When InO (I4/mmm) is calculated with DFT-PBEsol, the calculated largest energy gap near the Fermi level is 0.542 eV and the calculated energy gap between occupied and unoccupied states is 0.542 eV.

We ran rVV10 on I replacing Se (I_Se) (site 1 of 3) in PdGeSe3 (C2/m) (site fraction 1/18) and found that its calculated largest energy gap near the Fermi level is 0.424 eV and its calculated energy gap between occupied and unoccupied states is 0.000 eV.

We ran DFT-PBEsol on LiCNS (Pnma) and found that its calculated largest energy gap near the Fermi level is 3.357 eV and its calculated energy gap between occupied and unoccupied states is 3.357 eV.

We ran DFT-HSE06 on N replacing O (N_O) in Ba2RuInO6 (Fm-3m) (site fraction 1/18) (remark: not the ground state) and found that its calculated largest energy gap near the Fermi level is 1.740 eV, its calculated energy gap between occupied and unoccupied states is 1.740 eV, its net spin magnetic moment per cell is 6 Bohr magnetons and its largest on-site spin moment is 1.812 Bohr magnetons.

When NaBaHgBi (F-43m) is calculated with DFT-HSE06, the calculated largest energy gap near the Fermi level is 1.090 eV and the calculated energy gap between occupied and unoccupied states is 1.090 eV.

When As replacing Bi (As_Bi) in Bi2Ge3O9 (P63/m) (site fraction 1/4) is calculated with HISS, the calculated largest energy gap near the Fermi level is 5.507 eV and the calculated energy gap between occupied and unoccupied states is 5.507 eV.

We ran DFT-HSE06 on HgTl2SnI4 (C2/m) and found that its calculated largest energy gap near the Fermi level is 2.081 eV and its calculated energy gap between occupied and unoccupied states is 2.081 eV.

When 4H-SnS2 (P63mc) is calculated with RS-DDH, the calculated largest energy gap near the Fermi level is 2.271 eV and the calculated energy gap between occupied and unoccupied states is 2.271 eV. In the lab, it shows a band gap of 2.22 eV (4-layer polytype, optical absorption).